Simulation summary

rock-salt ZnO [Fm-3m] | HSE06@PBE | computed smallest direct gap: 3.771 eV [lab value: ZnO (hexagonal, P63mc): band gap = 3.3 eV]
AlVC2 [P3m1], +2% uniaxial strain along [0001] | GGA-PBEsol | magnetic moment: 0.02 μB/atom
Li4 Pt1 [Im-3m] | r²SCAN | formation energy: -0.24 eV/atom
O6 Sn1 Sr1 Ti2 [P4/mmm] | AM05 | volume: 11.9 Å³/atom
InGaN2 [P-4m2], +0.5% biaxial strain in the (001) plane | r2SCAN+D4 | lowest optical phonon at the zone centre (negative if imaginary): 152.4 cm⁻¹
Ge5 N8 Si1 [Pm], -1.5% strain along [010], no Poisson relaxation | GGA-PBEsol | mean distance to the nearest neighbour: 1.796 Å | shortest distance from Ge to its first shell of neighbours: 1.809 Å | longest distance from Ge to its first shell of neighbours: 1.867 Å
ScTaGe2Te2 [P4mm] | RPBE (remark: doubtful: it includes the strain energy of another functional's geometry) | formation energy: -0.42 eV/atom
Bi2 Cl1 N1 Y2 [P3m1] | PET-OMat-S (machine-learned potential) (remark: doubtful: it includes the strain energy of another functional's geometry) | formation energy: -0.79 eV/atom
B2NSb [P-4m2] | r²SCAN | formation energy: 0.65 eV/atom
D03 Fe₃Ga, at p = 5 GPa | GGA-PBEsol | lattice constant a: 5.654 Å | density: 8.721 g/cm³ | mean distance to the nearest neighbour: 2.448 Å | mean distance from the Ga site to its 8 nearest neighbours: 2.448 Å [lab value: Fe3Ga (Fm-3m) at ambient pressure: a = 5.812 Å]
Ag2 Nb1 O6 Ta1 [R-3], +1% strain applied along the [0001] axis | optB88-vdW | hole mass (harmonic mean over directions): 1.724 m_e
Ge2BiSb3Te8 [Cm], -0.8% uniaxial strain along [100] | GGA-PBEsol | lattice constant a: 13.28 Å | lattice constant b: 6.021 Å | lattice constant c: 12.22 Å | density: 6.497 g/cm³ | mean distance to the nearest neighbour: 2.825 Å | shortest distance from Ge to its first shell of neighbours: 2.723 Å
Al1 O6 Tl1 Zr2 [Amm2] | GGA-PBE | computed band gap: 2.90 eV
CaIrO3-type Ga2O3 [Cmcm] | r2SCAN+D3(BJ) | computed smallest direct gap: 2.106 eV [lab value: Ga2O3 (β, C2/m): smallest direct gap = 4.9 eV (ARPES)]
Li1 Ni1 O4 Ru1 [P2₁] | r²SCAN | magnetic moment: 0.00 μB/atom
Bi1 Br1 Cl5 Cs2 In1 [I4mm] | GGA-PBE | lattice constant a: 8.118 Å | lattice constant c: 11.83 Å | density: 3.608 g/cm³ | mean distance to the nearest neighbour: 2.986 Å | shortest distance from Bi to its first shell of neighbours: 2.734 Å | longest distance from Bi to its first shell of neighbours: 2.895 Å
NiCo2O4 [Fd-3m] | MS2 | density of states within about 0.4 eV of the Fermi level: 0.429 states/eV per atom | spin polarisation near the Fermi level: -99.98 % | largest spin moment on one atom: 1.621 μB
AsP, sheet, -1.5% biaxial strain in its plane | GGA-PBEsol | computed smallest direct gap: 0.519 eV
As1 Ga1 Se2 Te1 [R3m] | optB88-vdW | density of states within about 0.2 eV of the Fermi level: 0.130 states/eV per atom
Cl3 Li6 N1 [I4/m] | HSE06@PBE | computed band gap: 3.62 eV
Ge1 Hf1 O7 Sc2 [Cmc2₁] | GGA-PBE | density: 5.632 g/cm³ | mean distance to the nearest neighbour: 1.950 Å | lattice constant a: 3.542 Å | lattice constant b: 28.70 Å | lattice constant c: 5.256 Å | mean distance from the Hf site to its 5 nearest neighbours: 2.060 Å
Ca2 O6 V1 Zr1 [P-1] | r²SCAN | magnetic moment: 0.00 μB/atom
Cs1 Li2 Sb1 [Fm-3m] | MACE-MPA-0 (machine-learned potential) | formation energy: -0.31 eV/atom
Co9 Ta2 Ti1 [P4/mmm], at p = 2.5 GPa | GGA-PBEsol | lattice constant a: 3.559 Å | lattice constant c: 10.65 Å | density: 11.58 g/cm³ | mean distance to the nearest neighbour: 2.500 Å | shortest distance from Ta to its first shell of neighbours: 2.517 Å | longest distance from Ta to its first shell of neighbours: 2.536 Å
N3 Ta2 V1 [P-6], -0.75% (0001) biaxial strain | LAK | volume: 10.9 Å³/atom
Fe1 O6 Pb2 Ta1 [Pmm2] | r2SCAN+rVV10 (remark: not the ground state) | magnetic moment: 0.49 μB/atom
O5 Ti1 W1 [Pmc2₁], applied [001]–[010] shear of +1.5% | GGA-PBEsol (remark: doubtful: the cell may not be fully relaxed) | electron effective mass: 0.99 m_e
ZrTiSn2S8, sheet, +3% biaxial strain in its plane | r²SCAN | ionization potential: 6.98 eV
Co4 Ge1 Si3 [P2₁] | SevenNet-0 (machine-learned potential) | volume: 11.2 Å³/atom
GaAl2P3 [I-4m2], -1% biaxial strain in the (100) plane | GGA-PBEsol | volume: 20.1 Å³/atom
Si6 Ti1 W1 Zr1 [P2] | optB88-vdW | formation energy: -0.31 eV/atom
Ag1 In1 S1 Se1 [I2₁2₁2₁] | MACE-MPA-0 (machine-learned potential) | formation energy: -0.44 eV/atom